[PBE] LiScSiO4 (Cmcm): calculated band gap Eg = 3.23 eV
[r2SCAN] hexagonal delafossite FeAgO₂: calculated band gap Eg = 0.94 eV; vs experiment: FeAgO2 (3-layer polytype, R-3m): optical gap = 1.82 eV (powder, diffuse reflectance)
[r2SCAN] Mo₂Nb₂Sr₃BaO₁₂ (P222): calculated band gap Eg = 0.60 eV
[HSE06] TaKB₂O₆ (Cm): calculated band gap Eg = 5.32 eV
[vdW-DF-cx] BaPbI4 (R-3m): calculated band gap Eg = 2.41 eV
[r2SCAN+rVV10] cubic antiperovskite BiCa₃N: calculated band gap Eg = 0.69 eV
[HSE06] NaBO₂ (P2₁/c): calculated band gap Eg = 5.93 eV
[r2SCAN+rVV10] MnCd₂CaTe₄ (Pmn2₁): calculated band gap Eg = 1.75 eV
[HSE06] AgMn₂LiAs₂ (P4₂22): calculated band gap Eg = 1.28 eV
[PBE] NbRbCl₃ (P6₃/mmc): calculated band gap Eg = 0.60 eV
[r2SCAN] IrFe (P4/nmm): calculated band gap Eg = 0.00 eV
[r2SCAN] cubic BaCl2 (Fm-3m), no spin: calculated band gap Eg = 6.08 eV